Computed values

Formula, Space group, System, Functional, Remark, Result, experimental value
InBa2O3F, "P4/nmm, no. 129", (001) plane strained biaxially by +1%, v2-sregTM, -, computed band gap 2.45 eV, "unstrained InBa2O3F (P4/nmm): band gap 4.28 eV (powder, diffuse reflectance)"
AlCu2Ba, "R-3m, no. 166", -, hybrid DFT (HSE06), -, N(E) within ~0.2 eV of EF 0.448 states/eV per atom; average vF 6.574 10⁵ m/s, -
FeFrF6, "R-3m, no. 166", -, r2SCAN+rVV10, -, maximum atom-resolved spin moment 2.409 μB, -
WO3, "P-421m, no. 113", (100) plane strained biaxially by -2.25%, PET-OMat-S (machine-learned potential), doubtful, minimum optical phonon frequency ω_min at the Γ point (imaginary modes negative) 46.64 cm-1, -